Compound & Symmetry & Case & measured & Theory & Remark & Result \\
\hline
monoclinic Sb2InGaSe4Te2 & Cm & - & - & DFT (LDA) & doubtful & density of states within about 0.4 eV of the Fermi level 0.265 states/eV per atom \\
rhombohedral PtNiS2 & R3m & nanosheet, layer count 2 & - & rev-vdW-DF2 & - & mean distance to the nearest neighbour 2.247 Å; height between the outermost atoms 9.708 Å; mean spacing of the layers 6.131 Å \\
tetragonal CeLaTa2S2 & P4mm & - & - & DFT-PBE & - & lattice constant a 3.895 Å; lattice constant c 9.518 Å \\
In5AlAs2Sb4 & Pm & - & - & DFT-r2SCAN & - & volume 31.9 Å³/atom \\
wurtzite CdS & P63mc & (11-20)-oriented surface, film thickness 8.4 Å & CdS (P63mc): ionisation energy = 7.26 eV (photoemission) & PBE+D4 & - & ionization potential 6.13 eV \\
Sn4Se3S5 & Cm & - & - & PBE+D3 & - & volume 24.7 Å³/atom \\
monoclinic Ti2GeSi3 & P2/c & - & - & DFT-PBEsol & - & volume 14.3 Å³/atom \\
trigonal CrFe2 & P-3m1 & (10-10)-oriented surface, film thickness 13.7 Å & - & RPBE & doubtful & density of states within about 0.2 eV of the Fermi level 1.022 states/eV per atom; spin polarisation near the Fermi level 9.68 %; largest spin moment on one atom 2.355 μB \\
Hf3Zr2S9Se & Cm & - & - & r2SCAN+D3(BJ) & - & lattice constant a 31.67 Å; lattice constant b 3.659 Å; lattice constant c 5.912 Å; density 5.262 g/cm³; mean distance to the nearest neighbour 2.551 Å; β of the conventional cell 90.09 ° \\
Y3As2P & Immm & - & - & MACE-MPA-0 (machine-learned potential) & - & volume 24.2 Å³/atom \\
orthorhombic FeNiB2 & Amm2 & aluminum-for-nickel substitution, 1/6 substitution & - & DFT-PBE & - & lattice constant a 2.989 Å; lattice constant b 2.942 Å; lattice constant c 7.401 Å; mean distance from the doped site to its 7 nearest neighbours 2.238 Å; change in volume per atom 1.512 % \\
In2Ga2Te2SeS & Cm & - & - & PBEsol+D3(BJ) & doubtful: it includes the strain energy of another functional's geometry & energy of mixing from In4Te2SeS and Ga4Te2SeS in the Cm structure 3.420 meV/atom \\
MnP-type PtSi & - & biaxially strained by -2% in the (001) plane & PtSi (Pnma): a = 5.61, b = 3.6, c = 5.95 Å (powder, X-ray diffraction, on the paper's own axes) & DFT-PBEsol & - & lattice constant a 5.473 Å; lattice constant b 3.535 Å; lattice constant c 6.034 Å \\
orthorhombic Mg6SiGe2 & Immm & (100)-oriented surface, film thickness 9.1 Å & - & SevenNet-0+D3(BJ) (machine-learned potential) & - & surface energy 1.00 J/m2 \\
NiAl & - & (110) slab, approximately 10 Å thick & - & DFT-PBE & - & work function 4.76 eV \\
CuAu-I ordered InGaAs2 & P-4m2 & Ge substituting for As, 6.25% Ge & - & DFT-PBE & - & calculated gap between filled and empty levels 0.000 eV \\
hexagonal WSiC2 & P63mc & - & - & DFT-PBEsol & - & lattice constant a 3.084 Å; lattice constant c 11.22 Å \\
trigonal Ti3S5Se & P3m1 & - & - & PBE+D3(BJ) & - & lattice constant a 3.379 Å; lattice constant c 16.76 Å \\
rhombohedral In2Al3P4As & R3m & - & - & PET-OMat-S+D3(BJ) (machine-learned potential) & - & shear modulus (Hill average) 36.84 GPa; Young's modulus (Hill average) 94.94 GPa; elastic constant C11 130.1 GPa; elastic constant C12 50.02 GPa; elastic constant C13 42.49 GPa; elastic constant C33 143.4 GPa \\
tetragonal Mo2Cr & I4/mmm & (110)-oriented surface, film thickness 8.7 Å & - & DFT-PBEsol & doubtful & work function 4.39 eV \\
trigonal ScGe2SbTe5 & P3m1 & lead-for-antimony substitution, 1/4 substitution & - & DFT (LDA) & doubtful: it includes the strain energy of another functional's geometry & substitution energy -0.26 eV \\
orthorhombic Zr3Hf3N8 & Imm2 & neutral zirconium-site vacancy (6-fold site), 28-atom simulation cell & - & DFT-r2SCAN & doubtful & net spin moment of the cell 3.989 μB \\
tetragonal LaYCu2Sb4 & P4mm & neutral lanthanum-site vacancy, 32-atom simulation cell & - & DFT-PBE & - & density of states within about 0.4 eV of the Fermi level 0.349 states/eV per atom \\
Hg & - & (001) slab, ca. 8 Å thick, outermost mercury exchanged for indium & - & DFT-r2SCAN & doubtful & density of states within about 0.2 eV of the Fermi level 0.528 states/eV per atom \\